First-principles data

cubic Tl$_2$Cd$_2$(SO$_4$)$_3$; HSE06, corrected for spin-orbit coupling; ΔE$_f$: -1.38 eV per atom
B2 TiRu; MACE-MPA-0 (a learned potential that was trained on PBE), at its own relaxed structure and not DFT's; ΔE$_f$: -0.77 eV per atom; vs lab value: formation enthalpy = -154 kJ/mol (by calorimetry)
rock-salt CsH (Fm$\bar{3}$m); vdW-DF3-opt2; ΔE$_f$: -0.26 eV per atom; vs lab value: formation enthalpy = -50 kJ/mol (cubic)
ZnBr2 (I41/acd); r²SCANh; ΔE$_f$: -1.09 eV per atom; vs lab value: formation enthalpy = -328.7 kJ/mol (298 K)
A-type Pr$_2$O$_3$ (P$\bar{3}$m1); HSEsol; ΔE$_f$: -3.45 eV per atom; vs lab value: formation enthalpy = -3.751 eV/atom (powder, 298 K, solution calorimetry)
Pb2NbO2(SeO3)2Cl (P21); r²SCAN0; ΔE$_f$: -1.55 eV per atom
Ti$_2$SnC MAX phase; optB88-vdW; ΔE$_f$: -0.77 eV per atom
orthorhombic SrPbO$_3$ (Pnma); LAK; ΔE$_f$: -1.90 eV per atom; vs lab value: formation enthalpy = -949.4 kJ/mol, or -1.968 eV/atom (powder, 298.15 K, isoperibol solution calorimetry in 6M HCl)